Simulation summary

In the lab, unstrained MgO (rocksalt, Fm-3m) shows a highest zone-centre phonon of 396 cm⁻¹ (single crystal, 300 K, infrared spectroscopic ellipsometry).
Q: What does r²SCAN give for rocksalt MgO (ε_[110] = -0.8%, uniaxial) (remark: without LO-TO splitting)?
A: The highest optical phonon frequency at Γ is 411 cm^-1.

Q: What does r²SCAN give for TiRuAl2 [F-43m] (at 8 GPa) (remark: without LO-TO splitting)?
A: The highest optical phonon frequency at Γ is 410 cm^-1.

Q: What does r²SCAN give for TlSe-type InGaTe2 ((110) biaxial strain, ε∥ = +2%, ε⊥ = 0) (remark: doubtful)?
A: The lowest zone-center optical phonon frequency (negative if imaginary) is -35.28 cm^-1.

Task: estimate the GGA-PBEsol result for orthorhombic La2S2Se [Immm, #71].
Answer: hole conductivity effective mass (directional harmonic mean) 0.636 m0, GH 15.55 GPa, VRH-averaged elastic modulus E 42.36 GPa, ν (Hill average) 0.362 and polycrystalline P-wave velocity 4.066 km/s